Calculated properties

Formula, Symmetry, System, experiment, Method, Remark, Result
MoS2, P-6m2, -, -, r2SCAN+D3(BJ), -, calculated Eg 1.3 eV
Ba4TeSI2, P2/m, -, -, MACE-MPA-0 (machine-learned potential), -, average volume per atom 41 Å³ per atom
NiSiP2, P-4m2, C222 order, -, r2SCAN, -, cell length a 3.693 Å; cell parameter along the c axis 4.911 Å; density 3.712 g/cc; average nearest-neighbor distance ⟨dNN⟩ 2.205 Å
ScCrFe2C, P4/mmm, -, -, HSE03, -, DOS near EF (about ±0.2 eV) 0.365 states/eV per atom; spin polarisation of the electronic states near the Fermi level -15.97 %; largest on-site spin moment 2.506 μ_B
YbAs, Fm-3m, -, "band gap 0 eV (a metal, no gap)", HISS, -, calculated Eg 0.0 eV
ordered TaSe0.25S2.75, Pm, -2% (010) biaxial strain, -, HSE06+D3(BJ), -, "calculated direct gap Eg,dir 0.787 eV"
PbF4, C2/c, -, "PbF4 (I4/mmm): formation enthalpy -225.1 kcal/mol, or -1.952 eV/atom (single crystal, 298 K)", rev-vdW-DF2, -, formation energy per atom -1.9 eV/atom
Zr2CrWTa4C8, P-1, -, -, PBEsol, -, net spin moment 0.1 μ_B/atom
RbKNaSb, P-3m1, -, -, DSH+SOC, -, "calculated direct gap Eg,dir 1.142 eV"
Co6SiSb, P4/mmm, -, -, PBEsol, -, net spin moment 0.2 μ_B/atom
AuNi2IO6, R3, -, -, PBEsol+DMFT, -, calculated Eg 0.0 eV
InSH, P-6m2, -, -, PET-OMAD-S (machine-learned potential), -, formation energy per atom 0.1 eV/atom
In2Se3S2, Cm, -, -, RS-DDH, -, "calculated direct gap Eg,dir 2.435 eV"
Ti5Ru6, Immm, +1% biaxial strain in the (100) plane, -, r2SCAN, -, calculated Eg 0.0 eV
Pt8Sn, I4/mmm, +0.8% (110) biaxial strain, -, PBEsol, -, DOS near EF (about ±0.2 eV) 0.999 states/eV per atom; energy relative to the unstrained structure 1.309 meV atom⁻¹; average in-plane stress (tensile positive) 1.687 GPa
Mg3SSe2, Immm, -, -, r2SCAN, -, formation energy per atom -1.5 eV/atom
Ca3SiO, Imma, -3% (010) biaxial strain, -, PBEsol, -, energy relative to the unstrained structure 18.95 meV atom⁻¹; average in-plane stress (tensile positive) -5.353 GPa
Ba2La2O5, P21/c, +1.5% biaxial (001) strain at constant perpendicular cell length, -, GW (G0W0 from PBEsol), -, calculated Eg 5.3 eV
Lu3Se2S, Immm, at the lattice parameters of Sc3Se2S, -, r2SCAN, -, average nearest-neighbor distance ⟨dNN⟩ 2.628 Å; average distance from the Lu site to its 6 nearest neighbors 2.701 Å
Fe3Pd2Pt4Ni3, P2/m, -, -, PBEsol, -, density 14.11 g/cc; average nearest-neighbor distance ⟨dNN⟩ 2.618 Å; cell length a 5.257 Å; cell parameter along the b axis 3.807 Å; cell parameter along the c axis 8.177 Å; interaxial angle β in the conventional cell 106.0 degrees
Ta2N, P-31m, +1.2% uniaxial strain along [1-100], "unstrained Ta2N (hexagonal, P63/mmc): band gap 0 eV (metallic, no gap)", r2SCAN+SOC, -, calculated Eg 0.0 eV
ZnAl2O4 spinel, Fd-3m, +3.6% biaxial (111) strain at constant perpendicular cell length, -, evGW0@PBEsol, -, calculated Eg 6.0 eV
B6P3BiSb2, P3m1, -, -, r2SCAN, -, formation energy per atom 0.2 eV/atom
Hg2Be4SeTe5, P3m1, -, -, HSE06, -, calculated Eg 0.8 eV
PbZnTe2, R-3m, pressure: 1.5 GPa, -, LDA, -, average volume per atom 26 Å³ per atom
BaCu2Sb2, P4/nmm, -, -, r2SCAN, -, cell length a 4.686 Å; cell parameter along the c axis 10.75 Å; density 7.144 g/cc; average nearest-neighbor distance ⟨dNN⟩ 2.839 Å
D019 MoCo3, P63/mmc, -0.5% biaxial strain in the (0001) plane, -, PBEsol+DMFT, -, maximum long-time d-shell magnetic moment in the paramagnetic phase 0.229 μ_B; largest instantaneous d-electron local moment 1.763 μ_B; quasiparticle mass enhancement 1.519
VNi, R-3m, -, -, SevenNet-0 (machine-learned potential), -, formation energy per atom -0.1 eV/atom
TaMoRh8, Cmmm, -, -, PET-OMat-S (machine-learned potential), -, average volume per atom 15 Å³ per atom
HgZn3S3Te, R3m, +1.6% (0001) biaxial strain, -, r2SCAN, -, cell length a 4.045 Å; cell parameter along the c axis 39.89 Å; density 5.470 g/cc; average nearest-neighbor distance ⟨dNN⟩ 2.418 Å; minimum first-shell coordination distance d_min of Zn 2.333 Å; distance from Zn to its farthest first-shell neighbor 2.640 Å
C15 UAl2, -, -, -, HISS, -, DOS near EF (about ±0.2 eV) 0.274 states/eV per atom; spin polarisation of the electronic states near the Fermi level -34.06 %; largest on-site spin moment 2.512 μ_B
C6H8B2O4, P-1, -1.2% (010) biaxial strain, -, r2SCAN+D4, doubtful, direction-averaged hole mass mh (harmonic mean) 1.727 m0